DFT results

formula  symmetry  functional  mean atomic volume [Å³ per atom]  expt.
Y-Mg-Pt-Sn compound YMg₃Pt₃Sn₂  Amm2  PBE  20.5  -
L12 PtPd₃  Pm3̄m  PBE  15.3  -
NaBO2  P21/c  HSE06  13.2  NaBO2 (R-3c): volume 11.08 Å³/atom (diffraction)
HgAgSI  Pmma  r2SCAN+D4  29.2  volume 29.06 Å³/atom (diffraction)
Mg12Ni2Cd3  I4/mmm  r2SCAN  20.2  -
Ag2FeI4  I-42m  r2SCAN+U+rVV10  35.7  -
TiNb4  I4/mmm  PBE  17.9  -
potassium barium cobalt fluoride (KBaCoF₆)  R3̄m  r2SCAN+U  13.9  -
TiVF6  P21/c  r2SCAN+U  13.5  -
Lu₄B₂O₉  P2₁/c  HSE06  12.1  -
Li3NiH5  P4/mmm  r2SCAN  7.9  -
CrBrCl  Cmc2₁  r2SCAN+rVV10  24.4  -
sodium magnesium cadmium phosphide (NaMgCd₃P₃)  R3̄m  r2SCAN  22.4  -
HgTlSi5As3  P3m1  r2SCAN+rVV10  25.1  -
LiNaB₃O  I4/mmm  r2SCAN+rVV10  9.2  -
manganese oxide (Mn₃O₅)  Cmcm  r2SCAN+U  11.1  -
Sr₂AsF  Pnma  r2SCAN  26.1  -
strontium manganese technetium oxide (SrMnTc₂O₆)  P4₂/nmc  r2SCAN+U  11.6  -
lithium chromium fluoride (LiCrF₃)  Cmmm  r2SCAN  9.4  -
CrV3N4  P-6m2  PBE  8.4  -
SnLiSbSe₃  P3m1  r2SCAN+rVV10  24.4  -
rhombohedral ZrPbO₃  R3c  r2SCAN+rVV10  14.3  ZrPbO3 (Pbam): volume 14.25 Å³/atom (300 K, diffraction)
potassium palladium telluride (K₂Pd₃Te₄)  Fmmm  r2SCAN  30.6  -
lithium rhenium oxide (LiReO₄)  P3₁21  r2SCAN  16.9  LiReO4 (P-1): volume 14.47 Å³/atom (diffraction)